Task: estimate the HSE06@PBE result for cubic rubidium lead iodide in Pm-3m.
Answer: calculated direct band gap 1.550 eV

Q: What does GFN1-xTB (tight binding) give for NbSi3C2Ge2 in Amm2 (remark: doubtful: it relaxed to a cell whose proportions differ from the given one's by over 8%)?
A: The Debye characteristic temperature from elastic data is 364.3 K.

Task: estimate the PET-MAD-S 1.6 (machine-learned potential) result for GaIn2N3 in P3m1.
Answer: enthalpy of formation -0.24 eV/atom

Q: What does DFT (PBE) give for GeSi5C5Sn in R3 ((0001) in-plane biaxial strain of -2%)?
A: The lattice strain perpendicular to the (0001) planes is 0.424 %.

Q: What does DFT (PBEsol) give for InAlSb2 in P-4m2 (remark: without LO-TO splitting)?
A: The maximum zone-center phonon frequency (no LO-TO splitting) is 308 cm-1.

Q: What does DFT (PBE) give for a free-standing 2D crystal of SnBiInTe4 (ε_biax = -0.75% in plane)?
A: The mean nearest-neighbor separation is 3.056 Å, the out-of-plane distance between the outermost atoms is 11.06 Å, the shortest bond length from In to its first coordination sphere is 2.909 Å and the distance from In to its farthest first-shell neighbor is 3.214 Å.

Task: estimate the PET-OMat-S (machine-learned potential) result for a free-standing 2D crystal of Ge2WCrTe6 (ε_biax = +4.8% in plane).
Answer: strain-induced change in total energy 34.85 meV per atom and average in-plane stress σ2D (+ tensile, − compressive) 2.512 N/m

Q: What does DFT (PBEsol) give for Ru3SnC in Pm-3m (with the lattice vectors of Mn3SnC)?
A: The DOS within ~0.2 eV of EF is 0.252 states/eV per atom.

In experiments on unstrained BaTiO3 (Pm-3m), the volume is 13.61 Å³/atom (diffraction).
Task: estimate the DFT-LDA result for cubic perovskite barium titanate ((001) in-plane biaxial strain of +1.6%).
Answer: V/N 12.5 Å³ per atom

Task: estimate the BLYP result for NiMn2SnO6 in R3 (remark: not the ground state).
Answer: net magnetization 0.94 Bohr magnetons per atom

Measurements on GaP (F-43m) find a bulk modulus of 88.7 GPa.
Task: estimate the GFN1-xTB (tight binding) result for wurtzite gallium phosphide.
Answer: B0 69 GPa

Task: estimate the DFT (PBEsol) result for rocksalt magnesium sulfide.
Answer: Voigt-Reuss-Hill Poisson ratio ν_VRH 0.217, vL (polycrystal) 7.513 km s⁻¹, shear sound speed (polycrystalline) 4.517 km s⁻¹ and Debye characteristic temperature from elastic data 574.3 K

Q: What does DFT-LDA give for MgZnO2 in P-6m2 ((10-10) in-plane biaxial strain of -1%)?
A: The strain-induced change in total energy is 1.462 meV per atom and the average in-plane stress (σxx + σyy)/2 (tensile > 0) is -1.803 GPa.

Q: What does DFT (PBEsol) give for ZrSiGe2 in R3m?
A: The enthalpy of formation is 0.28 eV/atom.

Q: What does GFN1-xTB (tight binding) give for InGa2N3 in I-4m2 ((001) plane strained biaxially by +2%, remaining dimensions unchanged)?
A: The softest optical mode frequency at q = 0 (negative if unstable) is 90.01 cm-1.

In experiments on MgTiO3 (R-3), the band gap is 3.7 eV (298 K).
Q: What does B3LYP give for magnesium titanate in C2/m?
A: The calculated band gap is 5.40 eV.